First-principles data

Al$_2$NiCo [Fm$\bar{3}$m]
functional: DFT (r2SCAN)
elastic Debye temperature: 627.1 K

GaIn$_3$As$_4$ [Pmm2]
functional: DFT-PBEsol
elastic Debye temperature: 252.7 K

ZnFeTe$_2$ [P$\bar{4}$m2]
functional: MACE-MPA-0 (machine-learned potential)
elastic Debye temperature: 211.2 K

ordered In0.5Ga0.25Al0.25As [P-42m]
functional: AM05
elastic Debye temperature: 288.9 K

WHfC$_2$ [P4/mmm], on the lattice of HfNbC2
functional: DFT-PBE
elastic Debye temperature: 518.9 K

zirconium(IV) silicate (ZrSiO$_4$) [Cmmm]
functional: DFT-PBEsol
elastic Debye temperature: 773.9 K
expt.: ZrSiO4 (zircon, I41/amd): Debye temperature = 725 K (from elastic constants)

R8 Si [R-3]
functional: PW91
remark: doubtful
elastic Debye temperature: 614.6 K
expt.: Si (diamond type, Fd-3m): Debye temperature = 625 K

Zn$_2$Cd$_2$MgS$_5$ [R3m]
functional: DFT-PBE
elastic Debye temperature: 278.7 K

PtVSi [F$\bar{4}$3m]
functional: DFT-PBEsol
elastic Debye temperature: 310.2 K

Pb2Pd [I4/mmm]
functional: vdW-DF-C09
elastic Debye temperature: 120.9 K
expt.: Pb2Pd (I4/mcm): Debye temperature = 152 K (calorimetric, low-temperature specific heat)

Cd4S2SeTe [Pm]
functional: PBE+D3(BJ)
elastic Debye temperature: 175.4 K

Ba$_4$KP$_3$O [I4/mcm]
functional: DFT-PBE
elastic Debye temperature: 219.3 K

RhCo [P-6m2]
functional: DFT-PBE
elastic Debye temperature: 463.1 K

CuO [P63mc]
functional: DFT-PBE
elastic Debye temperature: 279.5 K
expt.: CuO (C2/c): Debye temperature = 390 K (calorimetric, low-temperature heat capacity)

In$_6$PAs$_5$ [Cm]
functional: GFN1-xTB (tight binding)
elastic Debye temperature: 179.9 K

hafnium zirconate (HfZrO$_4$) [Pmmn]
functional: DFT-PBEsol
elastic Debye temperature: 435.6 K

Hf$_2$SrBaO$_6$ [Cmmm]
functional: DFT-PBE
elastic Debye temperature: 473.2 K

hcp metallic silver, started as hcp
functional: PET-OMAD-S (machine-learned potential)
elastic Debye temperature: 255.2 K
expt.: Ag (phase not stated): Debye temperature = 225 K (low temperature limit)

HfTiCN [P4/mmm]
functional: DFT (r2SCAN)
elastic Debye temperature: 687.4 K

TaZrCN [P4/mmm]
functional: DFT-PBEsol
elastic Debye temperature: 619.3 K

SnSi$_4$CGe$_4$ [Cm]
functional: PET-MAD-S 1.6 (machine-learned potential)
elastic Debye temperature: 426.4 K

Ti$_2$GeO$_6$ [C2]
functional: DFT-PBE
elastic Debye temperature: 293.3 K

nickel (Ni)
functional: DFT-PBE
elastic Debye temperature: 492.5 K
expt.: Debye temperature = 390 K (fcc)

MoVN$_2$ [R$\bar{3}$m]
functional: DFT-PBE
remark: doubtful
elastic Debye temperature: 570.7 K

LiRuN [P63mc]
functional: DFT-PBEsol
elastic Debye temperature: 364.8 K

ferrite (elemental iron)
functional: DFT-PBE
elastic Debye temperature: 467.6 K
expt.: Debye temperature = 477 K (0 K, from elastic constants)

Zn3SSeTe [P3m1, trigonal]
functional: DFT-PBE
elastic Debye temperature: 263.8 K

Al$_3$Sc$_2$YN$_6$ [Cm]
functional: DFT-PBEsol
elastic Debye temperature: 500.4 K

FeAsI [Pmn2$_1$]
functional: DFT-PBEsol
elastic Debye temperature: 371.0 K

SiGe [P-6m2]
functional: DFT-PBEsol
elastic Debye temperature: 435.0 K

Mo$_2$WN$_3$ [P$\bar{3}$m1]
functional: PET-MAD-S 1.6 (machine-learned potential)
elastic Debye temperature: 600.2 K

Zn$_2$MgSe$_3$ [P3m1]
functional: DFT-PBEsol
elastic Debye temperature: 255.4 K